{"formula": "Al2CS", "sg": "R3m", "xc": "LDA", "frequency of the lowest Γ-point optical mode (negative values denote imaginary frequencies) [cm⁻¹]": 144.7}
{"formula": "InAlO3", "sg": "R3c", "case": "+4.5% equibiaxial strain in (11-20), other strain components zero", "xc": "HSE06", "calculated band gap E_g [eV]": 3.61}
{"formula": "Ru2PtNi2Si10", "sg": "R3m", "xc": "r2SCAN", "formation energy per atom [eV atom⁻¹]": -0.35}
{"formula": "Hf2CN", "sg": "R-3m", "case": "(0001) in-plane biaxial strain of -2%", "xc": "PBE", "calculated band gap E_g [eV]": 0.00}
{"formula": "cubic ZrO2", "case": "at 12 GPa", "xc": "rigid-ion Morse (force field)", "volume [Å^3/atom]": 10.6, "measured": "ZrO2 (Fm-3m) at ambient pressure: volume = 10.99 Å³/atom (diffraction)"}
{"formula": "MoSSe", "sg": "P-6m2", "case": "-1% biaxial strain in the (0001) plane", "xc": "PBE+D3(BJ)", "remark": "without LO-TO splitting", "maximum zone-center phonon frequency (no LO-TO splitting) [cm⁻¹]": 460, "measured": "MoSSe (Janus 2H-type monolayer, P3m1): highest zone-centre phonon = 444 cm⁻¹ (monolayer, 10 K, Raman)"}
{"formula": "Ta4Mo2RuCo", "sg": "R-3m", "case": "+2% equibiaxial strain in (0001), other strain components zero", "xc": "PBEsol", "average DOS within approximately ±0.2 eV of the Fermi level [states/eV per atom]": 0.458, "degree of spin polarisation around E_F [%]": 45.30, "max. atomic spin moment m_s [μ_B]": 1.095, "strain energy E_s [meV/atom]": 20.27, "average in-plane stress (tensile positive) [GPa]": 10.30}
{"formula": "InGa2ScN4", "sg": "P3m1", "xc": "r2SCAN", "remark": "doubtful: it includes the strain energy of another functional's geometry", "formation energy per atom [eV atom⁻¹]": -0.74}
{"formula": "Ag3AsO3", "sg": "R3c", "xc": "PBE+D3", "volume [Å^3/atom]": 14.5}
{"formula": "Cd2HgSeTe2", "sg": "P3m1", "xc": "revPBE+D3(BJ)", "bulk modulus K [GPa]": 46}
{"formula": "AuTe2I", "sg": "Pmma", "case": "-1.2% biaxial strain in the (001) plane", "xc": "PBEsol", "volume [Å^3/atom]": 29.5, "measured": "unstrained AuTe2I (Pmma): volume = 30.24 Å³/atom (diffraction)"}
{"formula": "rutile NbO2", "sg": "P42/mnm", "case": "at 4 GPa", "xc": "PBEsol", "volume [Å^3/atom]": 11.5, "measured": "NbO2 (I41/a) at ambient pressure: volume = 11.69 Å³/atom (diffraction)"}